rhombohedral Ga5N2As3 [No. 160], under 6 GPa pressure by DFT (r2SCAN) => lowest optical phonon at the zone centre (negative if imaginary) 45.64 cm⁻¹
trigonal HfZrS3Te [No. 156] by DFT (r2SCAN) => density of states within about 0.2 eV of the Fermi level 0.236 states/eV per atom
tetragonal HfAgZn4 [No. 123] by DFT (PBEsol) => density of states within about 0.2 eV of the Fermi level 0.359 states/eV per atom, shear modulus (Hill average) 52.58 GPa, Young's modulus (Hill average) 136.3 GPa, elastic constant C11 157.6 GPa, elastic constant C12 88.11 GPa, elastic constant C13 93.47 GPa
Cu2InMnSe4 [I-42m] by HSE12 => volume 23.8 Å³/atom
inverse perovskite Sr3PbO, (110)-plane biaxial strain: +2% by DFT (r2SCAN) => volume 28.5 Å³/atom [measured: unstrained Sr3PbO (Pm-3m): volume = 27.32 Å³/atom (diffraction)]
SrMgCu2Ag2 [P-3m1] by DFT (PBEsol) (remark: without LO-TO splitting) => highest zone-center phonon 216 cm-1
HfNb2V3N6 [P312] by DFT (r2SCAN) (remark: doubtful) => volume 10.2 Å³/atom
pyrite-type SiN2, ε = +1.5% along [110], all other strain components zero by HSE06+BSE => refractive index at 589 nm with excitons 2.358
rhombohedral RbYSSe [No. 160] by G0W0+BSE => binding energy of the lowest direct exciton 0.538 eV, energy of the lowest bright exciton 3.823 eV, refractive index at 589 nm with excitons 2.332
rhombohedral ScAlPAs [No. 160], (11-20)-plane biaxial strain: +1% by DFT (r2SCAN) => volume 24.7 Å³/atom
Ti4Pt4GeSi3 [I-42m] by DFT (PBEsol) => elastic Debye temperature 360.5 K
full-Heusler ScPd2Sn by CHGNet 0.3.0 (machine-learned potential) => volume 18.0 Å³/atom [measured: volume = 17.19 Å³/atom (diffraction)]
β-BaZrP2O8 by hybrid DFT (HSE06) => computed band gap 5.76 eV
orthorhombic MgGe2O5 [No. 63] by rigid-ion Morse (force field) => bulk modulus 182 GPa
Zr5VNb6 [Imm2] by r²SCAN+D3(BJ) (remark: doubtful: it includes the strain energy of another functional's geometry) => formation energy 0.12 eV/atom
monoclinic BeMg3S4 [No. 8] by DFT (PBEsol) => volume 20.2 Å³/atom